rock-salt PbS: calculated and measured properties

C44. Calculations give 20.7 GPa with HSE06+D3, 18.05 GPa with vdW-DF-cx, 13.76 GPa with SevenNet-0 (machine-learned potential), 20.1 GPa with RPBE, 19.7 GPa with OFR2, 19.93 GPa with PBEsol, 21.77 GPa with HSE06, 21.05 GPa with rSCAN, 20.61 GPa with r2SCAN, 21.8 GPa with PBE0, 20.79 GPa with SCAN, 20.06 GPa with PBE, 19.7 GPa with BEEF-vdW and 20.5 GPa with r²SCAN+D4. In the lab it is 24.8 GPa (galena, single crystal, 298 K).

Melting point. Calculations give 1321 K with PBEsol and 1321 K with r2SCAN. Measurements give 1111 °C, or 1384 K.

Formation energy. Calculations give -0.617 eV/atom with LDA, -0.686 eV/atom with r²SCAN-L, -0.55 eV/atom with PET-OMAD-S (machine-learned potential), -0.699 eV/atom with rVV10, -0.609 eV/atom with BLYP, -0.544 eV/atom with SevenNet-0 (machine-learned potential), -0.71 eV/atom with RPA@r²SCAN, -0.55 eV/atom with PBE, -0.581 eV/atom with PBE0, -0.657 eV/atom with r²SCAN0, -0.8 eV/atom with optB88-vdW, -0.565 eV/atom with HSE06, -0.442 eV/atom with HSE06, corrected for spin-orbit coupling and -0.551 eV/atom with r²SCAN+rVV10, corrected for spin-orbit coupling. In the lab it is -100.4 kJ/mol, or -0.5203 eV/atom (formation enthalpy, 298 K), -100.42 kJ/mol, or -0.52039 eV/atom (formation enthalpy, 298.15 K) and -100 kJ/mol, or -0.518 eV/atom (formation enthalpy, 298 K).

Static dielectric constant. Calculations give 193 with r²SCAN and r²SCAN+rVV10, 212 with r²SCAN+D3, 257 with r²SCAN+D4, 130 with HSE06+D3, 141 with PBE+D3, 218 with HSEsol, 193.4 with r²SCAN+rVV10 and 114 with revPBE+D3. Experiment gives 175 (Lyddane-Sachs-Teller relation with measured phonon frequencies), 170 and 169 (rock salt).

Mean speed of sound. Calculations give 2.33 km/s with r²SCAN+rVV10. Measurements give 2.128 km/s.

C12. Calculations give 40.9 GPa with CHGNet 0.3.0 (machine-learned potential), 11.69 GPa with PET-OMAD-S (machine-learned potential), 16.77 GPa with MS2, 17.73 GPa with r2SCAN, 15.8 GPa with AM05, 21.48 GPa with SevenNet-l3i5 (machine-learned potential), 15.88 GPa with PBEsol, 18 GPa with HSE06, 18.7 GPa with PBE0, 16.81 GPa with PBE, 14.7 GPa with SCAN, 19.36 GPa with GAM, 19.6 GPa with B3LYP and 16.73 GPa with r²SCAN+rVV10. In the lab it is 29.8 GPa (cubic) and 28.9 GPa (galena, 298 K).